## BaMnO3 (R3m, rhombohedral)
r2SCAN meta-GGA results
mean atomic volume: 12.9 Å³/atom
experiment: BaMnO3 (P63/mmc): volume 13.54 Å³/atom (diffraction)

## SiSn (P63mc), +1% biaxial strain in the (0001) plane
TPSS results
mean atomic volume: 28.2 Å³/atom

## CsCl-type SiRu, at p = 3 GPa
DFT (PBEsol) results
mean atomic volume: 12.2 Å³/atom

## Hf2ZrCN (R3m, rhombohedral), (0001)-plane biaxial strain: -1%
PET-MAD-S 1.6 (machine-learned potential) results
mean atomic volume: 14.5 Å³/atom

## Fe4CoNi3 (I4/mmm)
DFT (PBEsol) results
mean atomic volume: 10.7 Å³/atom

## defect chalcopyrite ZnGa2S4, (001)-plane biaxial strain: +2%
r2SCAN meta-GGA results
mean atomic volume: 21.3 Å³/atom

## RuCu2Al (F-43m, cubic)
revPBE results
mean atomic volume: 13.2 Å³/atom

## GaAlN2 (P3m1, trigonal)
PET-OMat-S (machine-learned potential) results
mean atomic volume: 11.2 Å³/atom

## ReMoO6 (P4mm)
WC results
mean atomic volume: 13.5 Å³/atom

## Si2CGe (P-6m2)
GFN1-xTB (tight binding) results
mean atomic volume: 24.9 Å³/atom

## Ag3VO4 (I-42m, tetragonal), at p = 4 GPa
AM05 results
mean atomic volume: 14.4 Å³/atom
experiment: Ag3VO4 (C2/c) at ambient pressure: volume 14.55 Å³/atom (153 K, diffraction)

## W4S5Se3 (P3m1), -1.5% biaxial strain in the (0001) plane
PBE+D3(BJ) results
mean atomic volume: 17.8 Å³/atom

## SnGeCO (P3m1)
SevenNet-0 (machine-learned potential) results
mean atomic volume: 16.0 Å³/atom

## Ta5NbN6 (Cm, monoclinic), at p = 20 GPa
DFT (PBE) results
mean atomic volume: 10.9 Å³/atom

## FeB-type LaSi (Pnma), at 2 GPa
PET-OMat-S (machine-learned potential) results
mean atomic volume: 24.9 Å³/atom
experiment: LaSi (Pnma) at ambient pressure: volume 25.16 Å³/atom (diffraction)

## Ni3Al4 (C2/m, monoclinic), -1% [010] uniaxial strain
DFT (PBEsol) results
mean atomic volume: 14.0 Å³/atom